Formula, Space group, measured, Method, Result
Ba(NH3)2(BH4)2, No. 30, -, r2SCAN+rVV10, ΔHf -0.4 eV/atom
R-phase BiFeO3, -, "Néel temperature = 673 K (approximate, G-type), highest magnon energy = 72.5 meV (at 5 K, by inelastic neutron scattering, on co-aligned single crystals)", r²SCAN, Néel temperature TN 653 K; mean-field ordering temperature 903 K; Curie-Weiss temperature θCW -897 K; spin-wave bandwidth 105 meV; spin-wave velocity vsw (maximum) 37 km s⁻¹
NaEu(C2O4)(SO3)·3H2O, No. 2, -, r2SCAN+rVV10, modulus of the sulfur nuclear quadrupole coupling e²Qq/h 34.3 MHz; max. NQR freq. (S) 17.1 MHz
Rb3Tl3MgBr8, No. 166, -, r2SCAN+rVV10, ΔHf -1.5 eV/atom
Au8In3Sn, No. 8, -, r²SCAN, first-neighbor distance r(Au–In) 2.67 Å; first-neighbor distance r(Au–Sn) 2.73 Å; distance between nearest gold atoms 2.77 Å
RhPtSn, No. 194, -, r²SCAN, electronic density of states N(EF) with SO coupling 0.35 per eV per atom
MgAg8Sn2, No. 12, -, r²SCAN, plasma frequency ωp 5.78 eV; rms Fermi velocity ⟨v_F²⟩^(1/2) 9.32 ×10⁵ m/s; figure of merit ρ0λ 14.9 ×10⁻¹⁶ Ω m²; minimum unscreened plasma frequency 5.48 eV; ħω_p (max) 6.05 eV; resistivity scaling figure of merit ρλ for the best axis 14.3 ×10⁻¹⁶ Ω m²
IrBe5, No. 216, -, r²SCAN, plasma frequency ωp 6.03 eV; rms Fermi velocity ⟨v_F²⟩^(1/2) 6.29 ×10⁵ m/s; figure of merit ρ0λ 9.18 ×10⁻¹⁶ Ω m²
Fe2Co3Ni4, No. 12, -, r²SCAN, electronic density of states at the Fermi level N(EF) 0.60 per eV per atom
Ho3TaO7, No. 20, -, r²SCAN, n(Ho 5d) per atom summed over filled states 1.2; DOS-weighted average of E − E_VBM over occupied Ho 5d states -2.59 eV; n(Ta 5d) per atom summed over filled states 2.3; DOS-weighted average of E − E_VBM over occupied Ta 5d states -4.13 eV; n(O 2p) per atom summed over filled states 4.9; DOS-weighted average of E − E_VBM over occupied O 2p states -2.19 eV
C12H26S2, No. 2, -, r2SCAN+rVV10, ΔE_hull 40 meV/atom; cohesive energy per atom 4.15 eV/atom; calculated density 1.23 g/cc
Y2Au4Zn, No. 12, -, r²SCAN, avg. Bader charge (Y) 1.79 e; avg. Bader charge (Au) -0.92 e; avg. Bader charge (Zn) 0.11 e
RaGdCuSe3, No. 63, -, r2SCAN+rVV10, "unsigned on-site spin magnetic moment (Gd, w/ SOC) 6.94 μ_B"
HfAg9, No. 12, -, r²SCAN, interband imaginary permittivity ε″ at 3 eV 7.9; interband imaginary permittivity ε″ at 5 eV 5.2
NaLiNb2Se4, P-3m1, -, r2SCAN shifted to the HSE06 gap, ordinary index no at 589 nm (E ⊥ c) 5.34; refractive index nc at 589 nm 3.62
Ag2Au8Zn, No. 12, -, r²SCAN, Fermi-level DOS projected onto Ag 4d orbitals (per eV per Ag atom) 0.048; Fermi-level DOS projected onto Au 5d orbitals (per eV per Au atom) 0.074; Fermi-level DOS projected onto Zn 3d orbitals (per eV per Zn atom) 0.005
Ca5PdIn4, P4/mmm, -, r²SCAN, optical reflectivity R at 450 nm 52 %; optical reflectivity R at 550 nm 57 %; optical reflectivity R at 633 nm 70 %; optical reflectivity R at 650 nm 70 %
FrBa2Ni2F9, No. 160, -, r2SCAN+U, electron DOS mass mde 12 m_e; conduction-band effective DOS at 300 K 1e+21 per cm³; E(next same-spin CB) − E(lowest CB) 0.04 eV; spin splitting between the conduction band edges 0.06 eV; hole mass 5.2 m_e; hole DOS effective mass 4.9 m_e
Y2CoRhGa4, No. 38, -, r²SCAN, n(Y 4d) per atom summed over filled states 2.1; occupied Y 4d band center relative to the Fermi level -2.50 eV; n(Co 3d) per atom summed over filled states 7.9; occupied Co 3d band center relative to the Fermi level -1.65 eV; n(Rh 4d) per atom summed over filled states 8.4; occupied Rh 4d band center relative to the Fermi level -2.60 eV
FeCoNiGa, F-43m, -, r²SCAN, site-projected magnetic moment of Fe 3.14 μ_B; site-projected magnetic moment of Co 1.75 μ_B; site-projected magnetic moment of Ni 0.69 μ_B
La4CoZn3, P4/mmm, -, r²SCAN, first-neighbor distance r(La–Co) 3.13 Å; first-neighbor distance r(La–Zn) 3.23 Å
Cu2PS4, No. 121, -, r²SCAN, n(Cu 3d) per atom summed over filled states 9.6; occupied Cu 3d band center relative to the Fermi level -2.19 eV; n(P 3p) per atom summed over filled states 2.8; n(S 3p) per atom summed over filled states 4.6; occupied S 3p band center relative to the Fermi level -3.50 eV
triclinic EuBO3, -, -, r²SCAN, electron effective mass 12.00 m_e
NbVCu2Si4, No. 99, -, r²SCAN, n(Si 3p) per atom summed over filled states 2.9; occupied Si 3p band center relative to the Fermi level -4.40 eV